La4P2SbSe (No. 10)
functional: HSE06
atomic volume: 29 Å³ per atom

SrPtCuGa2 (P4/nmm), +0.5% biaxial strain in the (001) plane
functional: r2SCAN+D3(BJ)-ATM
atomic volume: 19 Å³ per atom

AgAu2Sb (No. 123)
functional: PBEsol+D3(BJ)
atomic volume: 20 Å³ per atom

C16H20S2 (No. 2), P = 1 GPa
functional: r2SCAN+D3(BJ)-ATM
atomic volume: 9 Å³ per atom

GaNaS2 (No. 122)
functional: LDA
atomic volume: 22 Å³ per atom

AgF6LiV (No. 149)
functional: r2SCAN
atomic volume: 12 Å³ per atom

Al7Pt5Rh2 (No. 65)
functional: BEEF-vdW
atomic volume: 14 Å³ per atom

hcp Fe (P63/mmc), +3% uniaxial strain along [1-100]
functional: optB88-vdW
atomic volume: 10 Å³ per atom
experiment: unstrained Fe (Im-3m): volume 11.77 Å³/atom (300 K, diffraction)

Pd5SeY (No. 123)
functional: revTPSS
atomic volume: 17 Å³ per atom

Se4SnTe2Zn5 (No. 25)
functional: r2SCAN
atomic volume: 22 Å³ per atom

Sn3Te (No. 123)
functional: LDA
atomic volume: 29 Å³ per atom

AlIn4P4Sb (No. 44), P = 2 GPa
functional: CHGNet 0.3.0 (machine-learned potential)
atomic volume: 26 Å³ per atom

C5Si6Sn (No. 156), P = 1.5 GPa
functional: GFN1-xTB (tight binding)
atomic volume: 13 Å³ per atom

BaScSiF (P4/nmm)
functional: SevenNet-0 (machine-learned potential)
atomic volume: 25 Å³ per atom

Ge6Mo2Si2TiW (No. 44)
functional: r2SCAN
atomic volume: 15 Å³ per atom

NiTi3 (No. 223)
functional: OFR2
atomic volume: 15 Å³ per atom

Pb3O4 (Pbam), at 9 GPa
functional: PBEsol
atomic volume: 15 Å³ per atom
experiment: Pb3O4 (P42/mbc) at ambient pressure: volume 18.20 Å³/atom (293 K, diffraction)

M'-LuO4Ta, ε_biax = +0.75% in the (010) plane
functional: r2SCAN
atomic volume: 12 Å³ per atom
experiment: unstrained LuO4Ta (P2/c): volume 11.92 Å³/atom (diffraction)

RbKGe2H6 (Pm)
functional: LDA
atomic volume: 15 Å³ per atom

rock-salt CdSe, uniaxially strained by -1.5% along [001]
functional: PBEsol
atomic volume: 22 Å³ per atom
experiment: unstrained CdSe (P63mc): volume 28.05 Å³/atom (diffraction)

AuCuGa2La (No. 119)
functional: vdW-DF-cx
atomic volume: 20 Å³ per atom

CrLiSe2 (No. 164)
functional: PET-OMat-S (machine-learned potential)
atomic volume: 19 Å³ per atom

MgNSc2 (No. 194), ε_biax = -3% in the (0001) plane
functional: PBEsol
atomic volume: 17 Å³ per atom

Cd2HgSe2Te (No. 156)
functional: r2SCAN
atomic volume: 31 Å³ per atom

BiNb2Ni (No. 11), ε_biax = +1% in the (010) plane
functional: PBEsol
atomic volume: 18 Å³ per atom

rhombohedral LaFeO3 (R-3c), -2% uniaxial strain along [11-20]
functional: PBEsol
remark: doubtful
atomic volume: 11 Å³ per atom
experiment: unstrained LaFeO3 (Pnma): volume 12.11 Å³/atom (diffraction)

H4PtSr2 (No. 139)
functional: HSE06
atomic volume: 15 Å³ per atom

CuLa3S7Zr (No. 173), ε_biax = +1.2% in the (10-10) plane
functional: r2SCAN
atomic volume: 24 Å³ per atom

Al5AsGa2P6 (No. 160), P = 2 GPa
functional: r2SCAN
atomic volume: 20 Å³ per atom

Be3HgZn3S7 (R3m)
functional: PBEsol
atomic volume: 18 Å³ per atom

Al2Ru (No. 139), ε_biax = -0.75% in the (100) plane
functional: SCAN
atomic volume: 13 Å³ per atom

Co11Si5 (No. 221)
functional: PBEsol
atomic volume: 10 Å³ per atom